formula  space group  system  theory  remark  result  lab value
Pd₃Fe  Pmmn  -  PBE  -  net magnetic moment μ 1.03 μ_B/atom  Pd3Fe (Cu3Au type, Pm-3m): saturation moment per atom 1 μB (approximate value)
LiGa3  Pm-3m  (111) surface, 7.0 Å film  PET-OMat-S (machine-learned potential)  -  specific surface energy 0.47 J/m^2  -
Cu (001)  Fm-3m  21.7 Å film  rVV10  -  electron work function 4.75 eV  work function 4.59 eV (fcc, single crystal, (001) face)
KCo2In9  P6/mmm  -  PBE  -  density of states N(E) averaged over approximately E_F ± 0.4 eV 0.379 states/eV per atom  -
SiGe  P2₁/m  under +2% of biaxial strain in the (001) plane ({110} on the underlying cubic axes)  GFN1-xTB (tight binding)  -  computed electronic gap between occupied and empty levels 0.088 eV  -
GaAl3PAs3  R3m  neutral Al-on-P antisite, 32-atom cell  PBE  doubtful: the moment doesn't fit the electron count, so bands are partly filled on this k-mesh  net μ_spin per cell 1.556 Bohr magnetons; highest spin moment of any atom 0.123 Bohr magnetons  -
SnHfGeSiO₈  Imm2  -  HSE06@PBE  -  computed bandgap energy 3.81 eV  -
SnGe3O8  P2  -  SevenNet-l3i5 (machine-learned potential)  -  mean atomic volume 10.2 Å^3/atom  -
Ba3N  P63/mcm  Sr substituting for Ba, 1 in 18  PBE  -  ΔE_sub 0.00 eV  -
CdZn₂SeTe₂ (11-20)  P3m1  8.5 Å film  PBEsol  -  specific surface energy 0.24 J/m^2  -
wurtzite AlSb  P63mc  (11-20) surface, 13.1 Å film  HSE06@PBE  -  computed minimum vertical band gap 1.720 eV  bulk AlSb (F-43m): smallest direct gap 2.2 eV
Lu₄SO₅  C2  -  r²SCAN  -  mean atomic volume 15.2 Å^3/atom  -
SnBiSbTe₄  R3m  2D sheet, 2 layers  r2SCAN+rVV10  doubtful  CBM depth below vacuum 4.27 eV  -
KMo₃Te₃ (0001)  P6₃/m  9.1 Å film  PBEsol  -  nearest-neighbor distance averaged over all atoms 2.785 Å; film thickness measured between the outermost atomic centers 7.062 Å; minimum interatomic distance 2.407 Å  -
Ga₂NAs  P3m1  -  r²SCAN  -  density of states N(E) averaged over approximately E_F ± 0.2 eV 0.129 states/eV per atom  -
A15 Nb3Ge  Pm-3n  Sb substituting for Ge, 1 in 8  PW91  doubtful  density of states N(E) averaged over approximately E_F ± 0.4 eV 0.974 states/eV per atom  -
Hf₂SnS₆  -  2D sheet  HSE06  -  computed maximum bandgap in the neighbourhood of the Fermi energy 2.017 eV; computed electronic gap between occupied and empty levels 2.017 eV  -
alpha-LaC₂ (001)  -  16.3 Å film  LDA  -  computed bandgap energy 0.00 eV  bulk LaC2 (I4/mmm): band gap 0 eV (a metal, no gap)
Ge₄Se₃Te  -  Ga incorporated on the Ge sublattice (next to 2 Se and 1 Te) in a sheet, 1 in 16  PBEsol  -  doped-site bond distance d_avg, averaged over the 3 nearest neighbours 2.892 Å; relative variation of the area per atom -0.638 %  -
InGa2ScN4  P3m1  (11-20) surface, 8.4 Å film  HSE06  -  computed bandgap energy 2.40 eV  -
ZrSe₃  -  2D sheet  PBE  -  lattice constant a 3.780 Å; b lattice parameter 5.483 Å; vertical distance between the top and bottom atoms 6.231 Å  -
SrCaTe₂ (110)  P4/mmm  16.2 Å film  PBEsol  -  CBM depth below vacuum 2.93 eV  -
GaB₃P₄  P-43m  -  MACE-MPA-0 (machine-learned potential)  -  modulus of rigidity (Hill average) 62.63 GPa; Hill Young's modulus E_H 160.3 GPa; elastic stiffness coefficient c11 174.9 GPa; elastic stiffness coefficient c12 94.71 GPa; elastic stiffness coefficient c44 84.43 GPa; Poisson's ratio from the Hill-averaged bulk and shear moduli 0.280  -
marcasite-type NiSb₂ (010)  -  15.7 Å film  PET-OMat-S (machine-learned potential)  -  specific surface energy 0.72 J/m^2  -
In₄Ga₂Se₅S  Cm  2D sheet, 2 layers  LDA  doubtful  ionization potential (IP) 5.67 eV  -
WMoTe₄  Pmmn  2D sheet, 2 layers  HSE06  -  computed minimum vertical band gap 1.474 eV  -
BaFe₂P₂O₈  P-1  -  vdW-DF-C09  -  net magnetic moment μ 0.62 μ_B/atom  -
Pb₂SSe  R-3m  neutral Se vacancy, 28-atom cell, from the pure elements  LDA  doubtful: it includes the strain energy of another functional's geometry  formation enthalpy 2.54 eV  -
InGaSe₂  P6₃mc  2D sheet, 2 layers  PBE+D3(BJ)  -  average electron effective mass 0.14 m_e  -
OsO₂  P4₂/mnm  -  r²SCAN  -  density of states N(E) averaged over approximately E_F ± 0.4 eV 0.462 states/eV per atom  -
Pb₄O₂SeTe  P2/m  -  PBE  doubtful  modulus of rigidity (Hill average) 16.32 GPa; Hill Young's modulus E_H 44.75 GPa; Poisson's ratio from the Hill-averaged bulk and shear moduli 0.371; aggregate compressional wave velocity V_P 2.973 km/s; isotropic aggregate V_S 1.345 km/s; Debye temperature from elastic constants 155.3 K  -
spinel CdCr₂Se₄  -  neutral Cr vacancy, 28-atom cell  PBEsol  -  net μ_spin per cell 18 Bohr magnetons; highest spin moment of any atom 2.933 Bohr magnetons  -